Task: estimate the LDA (VWN) result for rhombohedral Mg4LiAg2 in R-3m, #166.
Answer: computed VBM–CBM gap 0.0 eV

Task: estimate the GFN1-xTB (tight binding) result for rhombohedral ordered In0.6Al0.4P0.6As0.4 in R3m, #160 (1.5 GPa).
Answer: lowest Γ-point phonon frequency excluding acoustic modes (imaginary reported as negative) 16.38 cm⁻¹

Q: What does HSE06 give for monoclinic Pd4AuIn in C2/m, #12?
A: The computed VBM–CBM gap is 0.0 eV.

Task: estimate the r²SCAN result for tetragonal TiIn3 in I4/mmm, #139.
Answer: lowest Γ-point phonon frequency excluding acoustic modes (imaginary reported as negative) 81.82 cm⁻¹

Task: estimate the PET-OMAD-S (machine-learned potential) result for Cd4Hg2STe5 in P3m1 (+1% biaxial strain in the (0001) plane).
Answer: atomic volume 33 Å³ per atom

Q: What does r²SCAN give for tetragonal MgAgCu2 in I4/mmm, #139?
A: The atomic volume is 14 Å³ per atom.

Q: What does GGA-PBEsol give for monoclinic Ag4TiTe2S2 in C2, #5?
A: The electron effective mass is 2.07 m_e.

Q: What does r²SCAN give for Cu3AuIn8 in Pm-3m?
A: The mean density of states in a window of roughly ±0.4 eV centred on E_F is 0.306 states/eV per atom, the arithmetic mean of the Voigt and Reuss shear moduli is 27.87 GPa, the polycrystalline Young's modulus (Hill) is 73.85 GPa, the highest Gamma-point phonon wavenumber of the calculated cell is 168.6 cm⁻¹, the polycrystalline Poisson's ratio ν (Hill average) is 0.325 and the longitudinal wave velocity of the polycrystalline aggregate is 3.582 km/s.

Q: What does r²SCAN give for rhombohedral Rh2PtNiAl4 in R-3m, #166?
A: The E_form is -1.0 eV/atom.

Q: What does HSE06 give for Föppl-structure LiO (+2% (11-20) biaxial strain, out-of-plane dimension fixed)?
A: The computed VBM–CBM gap is 4.3 eV.
When unstrained LiO (P63/mmc) is measured, the optical gap is 3.0 eV (powder, 295 K, UV/Vis diffuse reflectance).

Task: estimate the HSE06 result for orthorhombic TiGeO4 in Cmmm, #65.
Answer: computed VBM–CBM gap 2.9 eV

Q: What does r²SCAN give for In2H2I3Br in Fmm2?
A: The orientationally averaged effective hole mass (harmonic average) is 0.422 m_e.

Q: What does MS-PBEl give for tetragonal Lu8Si5C in I-4, #82?
A: The computed VBM–CBM gap is 0.0 eV.

Task: estimate the r2SCAN-L result for trigonal Be3Zn3Se5Te in P3m1, #156.
Answer: E_form -0.7 eV/atom

Task: estimate the r2SCAN+rVV10 result for monoclinic NiSc2S4 in C2/m, #12 (remark: not the ground state).
Answer: bulk modulus K 48 GPa

Task: estimate the r²SCAN result for Y2RhAgAl4 in Amm2.
Answer: electron-phonon coupling parameter 0.349 and conduction-electron mean free path at room temperature 6.503 nm

Task: estimate the GGA-PBEsol result for Cd3Zn2Te5 in R3m (+3% uniaxial strain along [11-20], other dimensions held).
Answer: computed VBM–CBM gap 0.6 eV
Measurements on Zn0.40Cd0.60Te (alloy, F-43m) find a band gap of 1.84 eV (film, 4.5 K, exciton photoluminescence plus binding energy).

Task: estimate the HSE06 result for Na2CaHfTe4 in P2/m.
Answer: a-axis lattice constant 7.613 angstrom, lattice parameter b 4.302 angstrom, lattice constant c 7.861 angstrom, density ρ 5.249 g/cm³, average nearest-neighbor distance 3.021 angstrom and cell angle beta (conventional cell) 107.8 degrees

Q: What does MACE-MPA-0 (machine-learned potential) give for orthorhombic LuAlTa2O8 in Cmmm, #65?
A: The arithmetic mean of the Voigt and Reuss shear moduli is 91.37 GPa, the polycrystalline Young's modulus (Hill) is 235.7 GPa, the polycrystalline Poisson's ratio ν (Hill average) is 0.290, the longitudinal wave velocity of the polycrystalline aggregate is 6.162 km/s, the transverse wave speed c_T in a polycrystalline solid is 3.353 km/s and the Debye temperature from elastic constants is 489.4 K.

Q: What does rVV10 give for triclinic ordered AlI0.5Cl0.5Br2 in P1, #1 (remark: doubtful: it relaxed to a cell whose proportions differ from the given one's by over 8%)?
A: The electron effective mass is 0.82 m_e.

Q: What does r2SCAN+D3(BJ)-ATM give for rhombohedral La2SbSe in R-3m, #166?
A: The mean density of states in a window of roughly ±0.2 eV centred on E_F is 0.424 states/eV per atom and the mean Fermi velocity ⟨v_F⟩ is 5.822 10⁵ m/s.

Task: estimate the GGA-PBEsol result for tetragonal AlSb in P42/mnm, #136 (remark: doubtful).
Answer: ε_s 13
Experiment gives AlSb (zincblende, F-43m) a static permittivity of 11.

Q: What does PET-OMAD-S (machine-learned potential) give for monoclinic Zn2Sn2Bi3As in C2, #5?
A: The lowest Γ-point phonon frequency excluding acoustic modes (imaginary reported as negative) is 29.58 cm⁻¹.

Q: What does HSE06 give for tetragonal WNi3In2 in P4/mmm, #123 (remark: without LO-TO splitting)?
A: The maximum zone-center phonon frequency (no LO-TO splitting) is 218 cm⁻¹.